Calculated properties

According to DFT (PBE), Si2 Ti1 W1 (P6̄m2) (remark: without LO-TO splitting) has a top optical phonon of 413 cm-1.

At the PET-OMAD-S (machine-learned potential) level, InSc2AlN4 (P3m1) shows an elastic constant C44 of 53.78 GPa.

According to MACE-MPA-0 (machine-learned potential), O5 Rb1 V2 (Pmmn) has a volume of 17 Å³/atom.

At the GW (G0W0 from PBE) level, Al4PAs2Sb (Pmm2) shows a calculated smallest direct gap of 1.412 eV.

At the MACE-MPA-0 (machine-learned potential) level, O3 W1 (P4̄2₁m) (+0.5% uniaxial strain along [110]) (remark: without LO-TO splitting) shows a top optical phonon of 973 cm-1.

At the DFT (r2SCAN) level, LaYSc2O6 (P4/mmm) shows a hole mass (harmonic mean over directions) of 0.728 m_e.

At the DFT-LDA level, ordered Si₀.₅Ge₀.₅ (R3̄m) (+1.5% uniaxial strain along [0001]) (remark: doubtful: the gap is so narrow that the bands may be inverted) shows a hole mass (harmonic mean over directions) of 0.153 m_e.

At the DFT (r2SCAN) level, Ba2GaPO6 (Pmm2) shows a mean electron mass of 0.33 m_e.

At the DFT (PBEsol) level, orthorhombic NaTaO₃ (Pnma) shows a volume of 12 Å³/atom. When it is measured, the volume is 11.74 Å³/atom (diffraction).

According to TASK, Si3H (P-3m1) (+2% biaxial strain in the (0001) plane) has a calculated band gap of 1.4 eV.

At the DFT (PBE) level, ordered Ga₁.₅Al₀.₅O₃ (Cm) (-0.8% biaxial strain in the (100) plane) shows a volume of 11 Å³/atom.

According to hybrid DFT (HSE06), Ba1 Hf1 O6 Sn1 Sr1 (F4̄3m) has a calculated band gap of 5.9 eV.

According to DFT (PBE), Ag1 In2 Zn1 (Fm3̄m) (on the lattice of Mg2AgZn) has a mean distance to the nearest neighbour of 2.875 Å and a mean distance from the In site to its 8 nearest neighbours of 2.875 Å.

According to DFT (r2SCAN), Au3 O4 V1 (C2/c) has a largest spin moment on one atom of 0.000 μB.

At the vdW-DF2 level, ReMoO6 (P4mm) shows a density of states within about 0.2 eV of the Fermi level of 0.191 states/eV per atom, a shear modulus (Hill average) of 82.50 GPa, a Young's modulus (Hill average) of 211.8 GPa, an elastic constant C11 of 309.8 GPa, an elastic constant C12 of 189.2 GPa and an elastic constant C13 of 97.98 GPa.

At the DFT (PBEsol) level, Ga2 Ge2 Li1 Mg1 (P3m1) shows a lattice constant a of 4.386 Å, a lattice constant c of 6.547 Å, a density of 4.810 g/cm³, a mean distance to the nearest neighbour of 2.687 Å, a shortest distance from Li to its first shell of neighbours of 2.842 Å and a longest distance from Li to its first shell of neighbours of 3.302 Å.